Experimentally, CoCO3 (R-3c) has a = 4.662, c = 14.963 Å (calcite type). With optB86b-vdW, we obtain for CoCO3 (R-3c) a lattice parameter a of 4.658 Å and a c-axis length of 14.723 Å. Experiment gives ZrNiSn (F-43m) a volume of 18.91 Å³/atom (diffraction). Calculations on half-Heusler zirconium nickel stannide with PBEsol yield a volume of 18.6 Å³ per atom. In the lab, Rb2CuCl4 (Cmce) shows a volume of 28.70 Å³/atom (diffraction). With BLYP, we obtain for rubidium tetrachlorocuprate(II) (Cmce, no. 64) a volume of 32.7 Å³ per atom. Experiment gives LuNi2B2C (I4/mmm) a C33 of 306.8 GPa (77 K, ultrasonic phase method), a C44 of 59.7 GPa (77 K, ultrasonic phase method) and a C66 of 157.1 GPa (77 K, ultrasonic phase method). Calculations on lutetium nickel borocarbide (I4/mmm, no. 139) with r2SCAN+rVV10 yield an elastic modulus C$_{33}$ of 341 GPa, an elastic modulus C$_{44}$ of 62.4 GPa and an elastic modulus C$_{66}$ of 160 GPa. When PtHg (tetragonal, P4/mmm) is measured, the Debye temperature is 206 K (199Hg Mössbauer recoil-free fraction). Calculations on PtHg (P4/mmm, no. 123) with revPBE yield a longitudinal velocity of sound of 3.15 km/s, a shear wave velocity of 1.34 km/s and a characteristic Debye temperature Θ of 170 K. Calculations on BaHo$_2$ZnO$_5$ (Pnma, no. 62) with B3LYP yield a formation energy from the elements of -3.15 eV per atom. Calculations on scheelite zirconium orthogermanate with r2SCAN+D3 yield a formation energy from the elements of -2.84 eV per atom. In experiments on CaF2 (Fm-3m), the refractive index is 1.41 (at 4000 nm). In experiments on CaF2 (Fm-3m), the size of the birefringence is 0.0025 (evaporated film, from columnar microstructure, optic axis normal to film). Calculations on CaF2 (Fm-3m) with revPBE+D3 (remark: of the electrons alone, at long wavelengths) yield an index of refraction (n) of 1.50 and a refractive index anisotropy (Δn) of 0.000. Calculations on Nb$_2$CAs MAX phase with r2SCAN-L yield a volume of 14.5 Å³ per atom. In the lab, RbBr (Fm-3m) shows a formation enthalpy of -395 kJ/mol (NaCl type). With PET-OMat (a learned potential that was trained on PBE), at its own relaxed structure and not DFT's, we obtain for B1 rubidium bromide a formation energy from the elements of -1.77 eV per atom. Measurements on EuSe (Fm-3m) find a = 6.192 Å (B1). Calculations on rock-salt europium monoselenide (Fm$\bar{3}$m, no. 225) with optB86b-vdW yield a lattice parameter a of 6.038 Å. Calculations on Ag$_2$VI$_3$O$_{11}$ (Pbca, no. 61) with PBEsol yield a volume of 13.8 Å³ per atom. Calculations on NbBr5 (P-1) with vdW-DF-cx yield a lattice parameter a of 6.494 Å, a b of 7.071 Å, a c-axis length of 9.600 Å, a unit-cell parameter α of 109.07 degrees, a β of 90.87 degrees and an interaxial angle gamma of 116.11 degrees. When RuSe2 (Pa-3) is measured, the formation enthalpy is -161.5 kJ/mol (pyrite type, 298 K). With r2SCANh, we obtain for cubic ruthenium diselenide a formation energy from the elements of -0.61 eV per atom. Calculations on Ir2S3 (Pbcn) with B3LYP yield a lattice parameter a of 8.613 Å, a b of 6.102 Å and a c-axis length of 6.254 Å. In the lab, TiCr2 (P63/mmc) shows a = 4.932, c = 7.961 Å (MgZn2 type (C14), high-temperature phase). Calculations on C14 TiCr$_2$ (P6$_3$/mmc, no. 194) with RPBE yield a lattice parameter a of 4.916 Å and a c-axis length of 7.891 Å.